DFT results

Calculations on tetragonal iron trigallide [P42/mnm, no. 136] (under biaxial strain of +2.4% in the (001) plane, other dimensions fixed) with DFT-PBEsol yield a mean electron effective mass of 1.05 m_e.
With rev-vdW-DF2, we obtain for SnGe3Se4 [Pm] (+0.75% biaxial strain in the (001) plane) (remark: doubtful) a mean electron effective mass of 0.22 m_e.
Calculations on monoclinic MnFeAlSb [P21, no. 4] with DFT-PBE yield a volume of 14.8 Å³/atom.
Calculations on monoclinic Y2Sc3InSb6 [Cm, no. 8] with PET-OMat-S (machine-learned potential) (remark: without LO-TO splitting) yield a highest zone-center phonon frequency of 209 cm-1.
With DFT-PBEsol, we obtain for trigonal AlInGa2O6 [P-3m1, no. 164] a theoretical band gap of 1.90 eV.
Calculations on monoclinic K4Mn2Pt7 [C2/m, no. 12] with DFT-PBE yield a net magnetic moment of 0.00 μB/atom.
With DFT-PBEsol, we obtain for cubic elemental tantalum [Im-3m, no. 229] (under 5 GPa) a density of states within about 0.2 eV of the Fermi level of 1.317 states/eV per atom, a mean Fermi velocity of 6.091 10⁵ m/s, a Drude plasma energy (mean over directions) of 9.044 eV and a resistivity times mean free path, ρλ (mean over directions) of 4.139 10⁻¹⁶ Ω m². In experiments on Ta (Im-3m) at ambient pressure, the plasma energy is 7.2 eV (295 K, Drude fit).
With PBE0, we obtain for tetragonal InGa2B2P5 [I-4m2, no. 119] a theoretical band gap of 1.89 eV.
With WC, we obtain for monoclinic Ca2Mn3O8 [C2/m, no. 12] a largest spin moment on one atom of 2.710 μB. When it is measured, the ordered moment is 2.5 μB (for Mn, 4 K, neutron powder diffraction).
Calculations on hexagonal NbW3S8 [P-6m2, no. 187] (-2.4% equibiaxial strain in (0001)) with GFN1-xTB (tight binding) (remark: doubtful: the average over energy may be far from the value at the Fermi level itself, and can even change the other way) yield a density of states within about 0.4 eV of the Fermi level of 0.271 states/eV per atom.
With DFT (LDA), we obtain for an atomically thin sheet of SnSb2Te4 a hole mass (harmonic mean over directions) of 0.131 m_e.
With PW91, we obtain for hexagonal Tl2VCS [P-6m2, no. 187] (ferromagnetic) (remark: doubtful) a formation energy of 0.26 eV/atom.
With DFT-PBE, we obtain for monoclinic diruthenium trioxide [C2/c, no. 15] a theoretical band gap of 0.00 eV.
With DFT (LDA), we obtain for a sheet of GeBiInTe4 a mean electron effective mass of 0.24 m_e.
With DFT-PBEsol, we obtain for tetragonal MoWN2 [P4/mmm, no. 123] (under 2.5 GPa) a lattice constant a of 3.035 Å, a lattice constant c of 4.296 Å, a density of 12.91 g/cm³, a mean distance to the nearest neighbour of 2.146 Å and a mean distance from the W site to its 6 nearest neighbours of 2.147 Å.
With RPBE, we obtain for tetragonal Pb4SnSe5 [I4/mmm, no. 139] (-2% equibiaxial strain in (001)) a theoretical band gap of 0.29 eV.
With r2SCAN+rVV10, we obtain for PbCaZr2O6 [Cmmm] (remark: without LO-TO splitting) a highest zone-center phonon frequency of 767 cm-1.
With DFT-PBEsol, we obtain for FeNiO2 [C2/m] (+0.5% uniaxial strain along [010]) (remark: doubtful: the average over energy may be far from the value at the Fermi level itself, and can even change the other way) a density of states within about 0.4 eV of the Fermi level of 0.740 states/eV per atom.
With PBE+U, we obtain for tetragonal RbSr2V3O10 [P4/mmm, no. 123] a formation energy of -2.67 eV/atom.
Calculations on orthorhombic Sn2CSi5 [Cmm2, no. 35] (under uniaxial strain of -2.25% in the [010] direction) with DFT-PBEsol yield an energy relative to the unstrained cell of 3.973 meV/atom and a uniaxial stress, positive in tension of -2.844 GPa.
Calculations on trigonal SnReTe4 [P3m1, no. 156] with DFT (LDA) (remark: doubtful: it includes the strain energy of another functional's geometry) yield a formation energy of 0.17 eV/atom.
With PBE+D3(BJ), we obtain for orthorhombic tantalum nickel sulfide [Cmcm, no. 63] (+0.5% equibiaxial strain in (010)) a longest distance from S to its first shell of neighbours of 2.535 Å and a strain normal to the (010) plane of -0.316 %.
With DFT (r2SCAN), we obtain for Al2PAs [R3m] a hole mass (harmonic mean over directions) of 0.309 m_e and an energy relative to the Cm structure of 1.16 meV/atom.
With hybrid DFT (HSE06), we obtain for trigonal silicon(IV) selenide [P3221, no. 154] a theoretical smallest direct gap of 2.514 eV.